First-principles data

## SnH3Cl in Cmc2_1
PET-OMat-S+D3(BJ) (machine-learned potential) results
volume: 18 Å³/atom

## InLiS in R-3m
PET-OMat-S (machine-learned potential) results
volume: 25 Å³/atom

## uranium trioxide (UO3) in P6/mmm
PET-OMat-S (machine-learned potential) results
volume: 14 Å³/atom
experimental value: UO3 (Pm-3m): volume 17.82 Å³/atom (diffraction)

## Au4InSb3 in Cmmm, (010) biaxial strain, ε = +1.5%
BEEF-vdW results
volume: 25 Å³/atom

## LaPd in P6_3/mmc
GGA-PBEsol results
volume: 26 Å³/atom

## ZrW2VC4 in C2/m
GGA-PBEsol results
volume: 10 Å³/atom

## Zr3NbFe2 in P4/mmm
HISS results
volume: 18 Å³/atom

## cobalt niobate (CoNb2O6) in C2/m
PET-OMat-S (machine-learned potential) results
volume: 13 Å³/atom
experimental value: CoNb2O6 (Pbcn): volume 11.32 Å³/atom (diffraction)

## LaAg2O4 in I41/a, +0.75% biaxial strain in the (001) plane
r²SCAN results
volume: 14 Å³/atom

## Cd4SeS3 in Cmmm
r²SCAN results
volume: 21 Å³/atom

## Cu2InGaO4 in R-3m
r²SCAN results
volume: 12 Å³/atom

## delafossite silver indium oxide in R-3m
HSE06 results
volume: 15 Å³/atom
experimental value: volume 14.63 Å³/atom (diffraction)

## Rh7Ag in Fm-3m, (001) biaxial strain, ε = +2.4%
PET-MAD-S 1.6 (machine-learned potential) results
volume: 14 Å³/atom

## T′-type La326, under 8 GPa pressure
BEEF-vdW results
volume: 13 Å³/atom
experimental value: La3Ni2O6 (I4/mmm) at ambient pressure: volume 13.83 Å³/atom (298 K, diffraction)

## high-temperature tetragonal La2NiO4
MACE-MPA-0 (machine-learned potential) results
remark: not the ground state
volume: 14 Å³/atom
experimental value: volume 13.61 Å³/atom (diffraction)

## Au2In2Sb in P3m1, at 1 GPa
PET-OMAD-S (machine-learned potential) results
volume: 23 Å³/atom

## K2CeAg2S4 in C2/m
GGA-PBEsol results
volume: 24 Å³/atom

## Au2Pb3 in P6_3/mmc
HSE06 results
volume: 27 Å³/atom

## B2 PdCu in Pm-3m
GGA-PBEsol results
volume: 13 Å³/atom
experimental value: volume 13.34 Å³/atom (diffraction)

## BaVSbO6 in P312
r²SCAN results
volume: 15 Å³/atom

## PtAlNi in P3m1
N12 results
volume: 13 Å³/atom

## 1T-hafnium ditelluride, (0001) biaxial strain, ε = -2.4%
LDA results
volume: 26 Å³/atom

## gray arsenic in R-3m, +4.5% axial strain in the [11-20] direction
rVV10 results
volume: 24 Å³/atom
experimental value: unstrained As (R-3m): volume 21.30 Å³/atom (4 K, diffraction)

## fct CoPt, (001) biaxial strain, ε = -2.25%
GGA-PBEsol results
volume: 13 Å³/atom
experimental value: unstrained CoPt (P4/mmm): volume 13.34 Å³/atom (diffraction)

## C4H6N2O4 in P-1, under 3 GPa pressure
r2SCAN+D3(BJ)-ATM results
volume: 8 Å³/atom
experimental value: C4H6N2O4 (P-1) at ambient pressure: volume 9.08 Å³/atom (150 K, diffraction)

## MgCd3S2TeSe in Pm
GGA-PBEsol results
volume: 27 Å³/atom

## carbon dioxide (CO2) in Pbcn
MACE-MPA-0+D3(BJ) (machine-learned potential) results
volume: 17 Å³/atom
experimental value: CO2 (Pa-3): volume 14.82 Å³/atom (150 K, diffraction)

## TaPt5 in P-62m
BEEF-vdW results
volume: 16 Å³/atom

## chalcopyrite zinc tin arsenide, +2.4% axial strain in the [110] direction
GGA-PBEsol results
volume: 25 Å³/atom
experimental value: unstrained ZnSnAs2 (I-42d): volume 25.04 Å³/atom (diffraction)

## Hf3V4N7 in C2/m
r²SCAN results
volume: 10 Å³/atom

## Rb2CaMgSb2 in P-4m2
HSE06 results
volume: 38 Å³/atom

## SrCoPdO6 in P312
GGA-PBEsol results
volume: 13 Å³/atom